Simulation summary

## Pb3 Si13 (R3m, No. 160), under 6 GPa pressure
r2SCAN meta-GGA results
change in cell volume: -6.854 %

## Cd1 Pb1 Sn2 Te4 (Pmm2, No. 25), lattice parameters set to PbSn<sub>2</sub>ZnTe<sub>4</sub> values
DFT (PBEsol) results
DOS near E<sub>F</sub> (about ±0.2 eV): 0.124 states/eV per atom

## TaVO4 (Pmc21)
DFT (PBEsol) results
total magnetic moment per atom: 0.33 μB per atom

## Cr1 Ga1 Ir1 (P3m1, No. 156)
rMGGAC results
total magnetic moment per atom: 1.07 μB per atom

## Cu4 Sn1 (R-3m, No. 166)
TM results
remark: doubtful: it includes the strain energy of another functional's geometry
heat of formation: 0.26 eV atom⁻¹

## orthorhombic bismuth selenide, strained +0.75% in shear between [010] and [001]
r2SCAN meta-GGA results
hole eff. mass (directional harmonic avg.): 0.561 m₀
strain energy per atom: 0.111 meV/atom
σ<sub>shear</sub>: 0.162 GPa
expt.: unstrained Bi2Se3 (R-3m): hole mass = 0.12 m_e

## Hf2Ti2NbN5 (R-3m), +2.4% biaxial strain in the (0001) plane
PET-MAD-S 1.6 (machine-learned potential) results
strain energy per atom: 13.03 meV/atom
average in-plane stress (tensile positive): 8.144 GPa

## Pb3 Ru7 (C2/m, No. 12)
DFT (PBEsol) results
DOS near E<sub>F</sub> (about ±0.2 eV): 1.231 states/eV per atom

## O4 P1 V1 (Cmcm, No. 63)
r2SCAN meta-GGA results
largest atomic spin magnetic moment: 1.835 Bohr magnetons
expt.: ordered moment = 0.8 μB (for V, at 2 K, by neutron diffraction, on a powder)

## La2Rh3Cd (R-3m)
r2SCAN+D3(BJ)-ATM results
DOS near E<sub>F</sub> (about ±0.2 eV): 0.546 states/eV per atom

## Mn1 S4 Zr2 (Fd-3m, No. 227), ferromagnetic (001) planes stacked antiferromagnetically
r2SCAN meta-GGA results
DOS near E<sub>F</sub> (about ±0.4 eV): 0.470 states/eV per atom
largest atomic spin magnetic moment: 3.969 Bohr magnetons

## TaW6Ru (P4/mmm)
r2SCAN+rVV10 results
V/N: 15.7 A^3/atom

## Ag1 Co4 Ta3 (P3m1, No. 156)
PET-OMat-S (machine-learned potential) results
V/N: 14.7 A^3/atom

## Pd1 Pt1 V1 (Fmm2, No. 42)
PET-OMat-S (machine-learned potential) results
V/N: 14.6 A^3/atom

## Al3 Ga2 P8 Sc3 (Cmm2, No. 35), -0.8% (001) biaxial strain
TPSS results
remark: doubtful
hole eff. mass (directional harmonic avg.): 1.412 m₀

## Mg1 Na4 Se6 Si2 (C2, No. 5), -3% uniaxial strain parallel to [100]
HSE06 hybrid DFT results
V/N: 23.3 A^3/atom

## C4 Hf1 Si3 (P-43m, No. 215), ordered Imm2 structure with 50% unlike-atom pairs
HSE06 hybrid DFT results
density ρ: 5.559 g/cm3
⟨d<sub>NN</sub>⟩: 1.942 Å
unit-cell parameter a: 4.528 Å

## Mg4Ag3 (I4/mmm)
r2SCAN meta-GGA results
heat of formation: -0.19 eV atom⁻¹

## ordered Mg<sub>0.25</sub>Hg<sub>0.75</sub>S<sub>0.25</sub>Te<sub>0.75</sub> (R3m, No. 160)
TPSSh results
calculated electronic band gap: 0.00 eV

## RuRhCo2Al4 (I4/mmm), +1.5% biaxial strain in the (001) plane
r2SCAN meta-GGA results
remark: doubtful: the average over energy may be far from the value at the Fermi level itself, and can even change the other way
DOS near E<sub>F</sub> (about ±0.2 eV): 0.249 states/eV per atom

## CuFePb (P4/nmm)
r2SCAN meta-GGA results
lowest zone-center optical phonon frequency (negative if imaginary): 58.07 1/cm

## Ba4 Bi1 O6 (R-3c, No. 167), -1.2% (10-10) biaxial strain
r2SCAN meta-GGA results
DOS near E<sub>F</sub> (about ±0.4 eV): 0.235 states/eV per atom
strain energy per atom: 2.430 meV/atom
average in-plane stress (tensile positive): -1.755 GPa

## Bi3 Sb1 Se3 (P2<sub>1</sub>/m, No. 11)
r2SCAN meta-GGA results
hole eff. mass (directional harmonic avg.): 0.192 m₀

## As1 In2 O8 V1 (I-4, No. 82)
r2SCAN meta-GGA results
remark: doubtful
CBM effective mass: 3.17 m₀